Calculated properties

[revTPSS] body-centered cubic Mo: DOS at the Fermi level = 0.584 states/eV per atom, mean magnitude of the group velocity on the Fermi surface = 8.176 10⁵ m/s, Hill shear modulus = 133.9 GPa, polycrystalline Young's modulus (Hill) = 346.4 GPa, C11 = 496.5 GPa, C12 = 170.6 GPa [experiment: shear modulus 120 GPa (bcc), Young's modulus 329 GPa (bcc), C11 464.8 GPa (bcc, 298 K), C12 163 GPa (body-centered cubic, quoted earlier experiment)]
[PBE] NiSi2 (space group Fm-3m, #225): DOS at the Fermi level = 0.303 states/eV per atom, mean magnitude of the group velocity on the Fermi surface = 6.930 10⁵ m/s, Hill shear modulus = 48.77 GPa, polycrystalline Young's modulus (Hill) = 131.4 GPa, C11 = 180.6 GPa, C12 = 124.6 GPa
[LDA] ReTe2 (space group R3m): DOS at the Fermi level = 0.829 states/eV per atom, mean magnitude of the group velocity on the Fermi surface = 2.431 10⁵ m/s
[PBE] Si4Ge3C (space group P-43m), -3% biaxial strain in the (001) plane: DOS at the Fermi level = 0.049 states/eV per atom
[PBEsol] Mo3NbN4 (space group P-6m2, #187): DOS at the Fermi level = 0.326 states/eV per atom, Hill shear modulus = 235.1 GPa, polycrystalline Young's modulus (Hill) = 581.7 GPa, C11 = 629.5 GPa, C12 = 204.2 GPa, C13 = 222.7 GPa
[PBE] CrWO6 (space group P4/mmm, #123): DOS at the Fermi level = 0.429 states/eV per atom, Hill shear modulus = 112.1 GPa, polycrystalline Young's modulus (Hill) = 285.2 GPa, C11 = 517.8 GPa, C12 = 54.50 GPa, C13 = 54.26 GPa
[LDA] ordered Sn0.5Ge0.5 (space group I-4m2, #119), +1% [110] uniaxial strain: DOS at the Fermi level = 0.442 states/eV per atom, mean magnitude of the group velocity on the Fermi surface = 12.67 10⁵ m/s, σ_uniaxial (tensile > 0) = 1.120 GPa
[PBE] GeBiInSe4 (space group I-4m2): DOS at the Fermi level = 0.225 states/eV per atom